[BEEF-vdW] YCuMoWO8 (space group P1, no. 1): average volume per atom = 13.4 Å3/atom
[LAK] GaAlN2 (space group Pna21), (010) surface, 9.4 Å film: theoretical min. direct gap = 3.018 eV
[GGA-PBEsol] thorium mononitride (ThN), (001) slab, roughly 13 Å in thickness, outermost Th sites occupied by Zr: D(E) averaged from about 0.2 eV below to about 0.2 eV above EF = 0.432 states/eV per atom
[GGA-PBEsol] (10-10) Ba2Pt4InSn surface (space group P-3m1, no. 164), film thickness 8.0 Å: theoretical band-gap energy = 0.00 eV
[LDA] chalcopyrite cadmium tin phosphide, Pt_Sn, substituted fraction x = 1/8 (remark: doubtful: it includes the strain energy of another functional's geometry): energy of substitution = 0.77 eV
[PET-MAD-S 1.6 (machine-learned potential)] LaPtPdIn (space group P-6m2, no. 187): C44 = 29.47 GPa, Poisson's ratio (Voigt–Reuss–Hill average) = 0.335, polycrystalline longitudinal sound velocity = 3.490 km/s, speed of sound (shear waves, polycrystal) = 1.737 km/s, elastic Debye temperature θD = 207.3 K
[r²SCAN] AlB2-type zirconium diboride (space group P6/mmm, no. 191), Ag_Zr, substituted fraction x = 1/8: D(E) averaged from about 0.4 eV below to about 0.4 eV above EF = 0.153 states/eV per atom
[AM05] Mg3Y3Ir2Al (space group P31m), Ag substituting for Ir, 1 in 6 (remark: doubtful: it includes the strain energy of another functional's geometry): energy of substitution = 0.53 eV
[GGA-PBEsol] (11-20) ilmenite-type calcium tin oxide surface, film thickness 5.5 Å: theoretical band-gap energy = 2.29 eV; vs observed: bulk CaSnO3 (R-3): band gap = 4.4 eV (powder, optical absorption)
[r²SCAN] Cr4AlTe8 (space group F-43m), (001) surface, 11.1 Å film: surface energy = 0.26 J/m2
[TM] indium titanate (In2TiO5) (space group Cmcm, no. 63), neutral V_Ti, calculated in a cell of 32 atoms: net spin magnetic moment per cell = 1.999 μB, largest on-site spin moment = 0.743 μB
[HSE06] Co2AlSi (space group Fm-3m), (110) surface, 7.9 Å film: magnetic moment = 0.41 μ_B/atom
[HISS+SOC] Hf2S3Se (space group Pm, no. 6), atomically thin sheet, thickness of 3 layers: theoretical band-gap energy = 1.87 eV
[LDA] InAl6P4As3 (space group R3m, no. 160), neutral As_Al (site 3 of 6), relative to the pure elements, supercell of 42 atoms (remark: doubtful: it includes the strain energy of another functional's geometry): E_form = 2.38 eV
[PET-OMat-S (machine-learned potential)] Hf3S4Te2 (space group P-3m1, no. 164), neutral Te_Hf (3-fold site), relative to the pure elements, supercell of 36 atoms (remark: doubtful: it includes the strain energy of another functional's geometry): E_form = 4.23 eV
[r²SCAN] WPt6Cu (space group P4/mmm, no. 123), Ag_Cu, substituted fraction x = 1/4: lattice parameter along the a axis = 3.946 Å, lattice parameter c = 7.701 Å, mean dopant–neighbour distance over the 12 closest atoms = 2.818 Å, change in average atomic volume = 1.036 %
[TASK] Al2TaNbO8 (space group P2, no. 3): hole effective mass (harmonic mean over directions) = 1.689 m0, median optical excitation energy = 9.790 eV
[MACE-MPA-0 (machine-learned potential)] YSiGeTaO8 (space group I-4m2, no. 119): C44 = 52.45 GPa, maximum zone-centre vibrational frequency of the computational cell = 859.9 1/cm, Poisson's ratio (Voigt–Reuss–Hill average) = 0.328, polycrystalline longitudinal sound velocity = 6.857 km/s, speed of sound (shear waves, polycrystal) = 3.473 km/s, elastic Debye temperature θD = 507.4 K
[r²SCAN] β-Li3PO4 (space group Pmn21), Br substituting for O (site 3 of 3), 1 in 16: net spin magnetic moment per cell = 1 μB, largest on-site spin moment = 0.280 μB
[r²SCAN] Cu2HgSiS4 (space group I-42m, no. 121): hole effective mass (harmonic mean over directions) = 0.462 m0, arithmetic mean of the Voigt and Reuss shear moduli = 30.47 GPa, Hill-averaged Young's modulus = 81.19 GPa, C11 = 109.3 GPa, C12 = 70.99 GPa
[BEEF-vdW] MnAg4Pt4 (space group Cm, no. 8): magnetic moment = 0.50 μ_B/atom
[HSE06] Hf3ZrC4 (space group P4/mmm), Ta substituting for Hf (site 1 of 2), 1 in 12: energy of substitution = 0.15 eV
[r²SCAN] scandium monotelluride (ScTe) (space group P63/mmc, no. 194), Se_Te (site 2 of 2), substituted fraction x = 1/16: lattice parameter along the a axis = 4.109 Å, lattice parameter c = 13.75 Å, mean dopant–neighbour distance over the 6 closest atoms = 2.794 Å, change in average atomic volume = -1.110 %
[HSE06] (100) LaAuGaAl2 surface (space group Imm2, no. 44), film thickness 6.5 Å (remark: doubtful: it includes the strain energy of another functional's geometry): surface energy = 1.24 J/m2